DFT results

In experiments on LuS (Fm-3m), the formation enthalpy is -416.6 kJ/mol (powder, 298 K, Knudsen effusion mass spectrometry with Gibbs-Duhem integration). According to PBE, NaCl-type LuS has a ΔE_f of -1.86 eV atom⁻¹.
According to vdW-DF-cx, rhombohedral HSbTe3 (R-3) has an electronic DOS in a window of about ±0.2 eV centered on the Fermi energy of 0.513 states/eV per atom.
At the PBEsol level, tetragonal ordered In0.75Ga0.25S (I-42m) shows a wavenumber of the lowest-lying optical phonon at the Brillouin zone centre (negative if imaginary) of -47.58 cm⁻¹.
At the PBE level, Ga2AlAs3 (I-4m2) shows a polycrystalline longitudinal sound velocity of 5.069 km s⁻¹, an isotropic aggregate V_S of 2.974 km s⁻¹ and a Debye characteristic temperature from elastic data of 341.8 K.
At the PET-MAD-S 1.6 (machine-learned potential) level, SnTi2O6 (C2) (+0.5% biaxial strain in the (001) plane) shows a volume per atom of 18.8 Å^3/atom.
At the PBE level, rhombohedral IrV3O6 (R3m) (-3% biaxial strain in the (0001) plane) shows a unit cell dimension a of 5.894 Å, a c-axis lattice parameter of 21.13 Å, a mass density of 3.455 g cm⁻³, a mean distance to the closest neighbouring atom of 1.744 Å, a minimum distance from O to its nearest neighbors of 1.693 Å and a distance from O to its farthest first-shell neighbor of 1.809 Å.
According to r2SCAN, monoclinic YSc3Al2N6 (C2) (-2% biaxial strain in the (001) plane) has a volume per atom of 10.7 Å^3/atom.
According to rigid-ion Morse (force field), tetragonal SrCu2O2 (I41/amd) (+2% biaxial strain in the (110) plane) (remark: doubtful: it relaxed to a cell whose proportions differ from the given one's by over 8%) has an E_strain of 4.227 meV atom⁻¹ and a mean in-plane stress (negative in compression) of 2.430 GPa.
At the PBE level, monoclinic Ni5Au2 (C2/m) (-3% biaxial strain in the (001) plane) shows a volume per atom of 12.7 Å^3/atom.
At the rev-vdW-DF2 level, TaMoSe4 (P-6m2) (+1.6% uniaxial strain along [11-20]) shows a unit cell dimension a of 3.378 Å, a c-axis lattice parameter of 12.94 Å, a mass density of 7.621 g cm⁻³, a mean distance to the closest neighbouring atom of 2.566 Å, a minimum distance from Se to its nearest neighbors of 2.547 Å and a distance from Se to its farthest first-shell neighbor of 2.597 Å.
At the PBE level, Cu2AlGaO4 (P-3m1) (-2% biaxial strain in the (0001) plane) (remark: doubtful) shows a directionally averaged hole effective mass (harmonic mean) of 4.027 m_e and a mean in-plane stress (negative in compression) of -6.089 GPa.
At the r²SCAN+D3(BJ) level, cubic CeOSe (F-43m) shows a volume per atom of 20.5 Å^3/atom.
At the PBE level, trigonal TaSi7C8 (P3m1) shows a ΔE_f of -0.17 eV atom⁻¹.
At the LDA level, monoclinic HfWTi2Si4 (Pm) (-1.5% biaxial strain in the (001) plane) shows an electronic DOS in a window of about ±0.2 eV centered on the Fermi energy of 0.507 states/eV per atom.
In experiments on Lu2O3 (I213), the volume is 14.02 Å³/atom (diffraction). At the PET-OMat-S+D3(BJ) (machine-learned potential) level, A-type Lu2O3 (P-3m1) shows a volume per atom of 12.4 Å^3/atom.
At the RPBE level, tetragonal Ge2HfTiO6 (I4mm) shows an average electron effective mass of 0.44 m_e.
According to SevenNet-l3i5 (machine-learned potential), Ti2N2O (I4/mmm) has a volume per atom of 14.4 Å^3/atom.
According to PBEsol, hexagonal CrNiSb (P-62m) (+0.5% biaxial strain in the (0001) plane) has an out-of-plane strain normal to (0001) of -0.624 %.
When unstrained MnNiO3 (R-3) is measured, the ordered moment is 2.2 μB (for Mn, neutron diffraction). At the PBEsol+U level, ilmenite-type MnNiO3 (+1.6% biaxial strain in the (0001) plane) shows a max. atomic spin moment m_s of 2.965 Bohr magnetons.
At the LDA level, TiPtS4 (P2/m) (remark: doubtful: it includes the strain energy of another functional's geometry) shows a ΔE_f of -0.91 eV atom⁻¹.
At the PBE level, orthorhombic TaTi3Si4 (Pmm2) (on the lattice of ZrTi3Si4) shows a calculated energy gap of 0.00 eV.
Experiment gives Ga1.5Al0.5O3 (alloy, monoclinic beta, C2/m) a band gap of 5.15 eV (film, XPS energy loss onset). At the PBE0@PBE level, rhombohedral ordered Ga1.5Al0.5O3 (R3) (-3% biaxial strain in the (0001) plane) shows a calculated direct band gap of 5.921 eV.
At the PBE level, orthorhombic TaW2ReSe8 (Pmm2) (-0.8% uniaxial strain along [001]) (remark: doubtful) shows a max. atomic spin moment m_s of 0.000 Bohr magnetons.
At the LDA level, Al3NPAs (P3m1) shows a ΔE_f of -0.64 eV atom⁻¹.
According to PBEsol, Mg3SeTe2 (P3m1) (+1% biaxial strain in the (0001) plane) has an ε_s of 8.0.
In the lab, unstrained SiC (phase not stated) shows an electron mass of 0.6 m_e. At the GFN1-xTB (tight binding) level, 8H-SiC (-0.8% biaxial strain in the (10-10) plane) shows an average electron effective mass of 0.52 m_e.
At the vdW-DF-cx level, trigonal Pt2Al3 (P-3m1) shows an electronic DOS in a window of about ±0.2 eV centered on the Fermi energy of 0.172 states/eV per atom.
At the r2SCAN level, C14 Laves phase ThMn2 (P63/mmc) (+3% shear strain between [0001] and [1-100]) shows a total magnetic moment per atom of 2.12 μB/atom.
According to PBEsol, orthorhombic ordered Pt2Ge0.25Si0.75 (Imm2) (at 4 GPa) has a unit cell dimension a of 4.036 Å, a unit-cell edge length b of 12.29 Å, a c-axis lattice parameter of 7.090 Å, a mass density of 16.22 g cm⁻³, a mean distance to the closest neighbouring atom of 2.422 Å and a Pt-site bond distance averaged over the first neighbor shell of 2.800 Å.
According to PBE, CdMgSSe (P3m1) has a mass density of 3.919 g cm⁻³, a mean distance to the closest neighbouring atom of 2.551 Å, a unit cell dimension a of 4.206 Å, a c-axis lattice parameter of 6.854 Å and an avg. NN distance at the Mg site (4 neighbors) of 2.540 Å.
At the MACE-MPA-0 (machine-learned potential) level, monoclinic ordered Mg0.5Zn0.5O (C2/m) (-2.4% uniaxial strain along [100]) shows an E_strain of 4.517 meV atom⁻¹ and a longitudinal stress in uniaxial tension (+) or compression (−) of -6.026 GPa.
According to PBE, cubic Ba2ZrPbO6 (Fm-3m) has a volume per atom of 15.7 Å^3/atom.